Q: What does r2SCAN+rVV10 give for CsMg2Cd2P3 in R-3m?
A: The calculated electronic band gap is 0.96 eV.

Q: What does optB88-vdW give for K2AuBr4 in P4/mmm?
A: The elastic stiffness constant C44 is 7.23 GPa, the ν_VRH is 0.273, the polycrystalline longitudinal sound velocity is 2.478 km s⁻¹, the transverse acoustic velocity vT in polycrystalline form is 1.385 km s⁻¹ and the Debye temperature (elastic) is 142.6 K.

Q: What does TM give for silver mercury iodide in P-42m?
A: The calculated electronic band gap is 1.19 eV.
As measured, Ag2HgI4 (I-4) has a band gap of 2.45 eV (nanostructure, diffuse reflectance).

Task: estimate the PBEsol result for HfNbMo2N4 in P3m1.
Answer: bulk modulus B 331 GPa

Task: estimate the WC result for CoNi in Pm-3m.
Answer: calculated electronic band gap 0.00 eV

Task: estimate the r2SCAN+D3(BJ)-ATM result for S2Sc2Se in Pm.
Answer: E_form -2.15 eV/atom

Q: What does PBEsol give for Sr2HfS4 in Pbam (-1% uniaxial strain along [010])?
A: The strain energy is 0.380 meV per atom and the uniaxial stress (tension positive) is -0.511 GPa.

Q: What does HSE06 give for AuInSr in P-1?
A: The mean atomic volume is 27.2 Å3/atom.

Q: What does r2SCAN give for F4ORb2STe in Cm?
A: The minimum optical phonon frequency ω_min at the Γ point (imaginary modes negative) is 51.70 1/cm, the average electronic part of the relative permittivity is 2.497 and the long-wavelength index of refraction (isotropic average) is 1.580.

Q: What does r2SCAN give for chalcopyrite ZnSnP2 in I-42d (-0.8% uniaxial strain along [001])?
A: The calculated electronic band gap is 1.24 eV.
In the lab, unstrained ZnSnP2 (I-42d) shows a band gap of 1.45 eV (298 K).

Q: What does PBEsol+DMFT give for CrAu5 in P2/m (remark: not the ground state)?
A: The maximum long-time d-shell magnetic moment in the paramagnetic phase is 4.481 μ_B and the instantaneous d-shell moment (maximum over sites) is 4.543 μ_B.

Q: What does SCAN give for CaGaMg3Sr in R3m?
A: The N(E) within ~0.4 eV of EF is 0.618 states/eV per atom.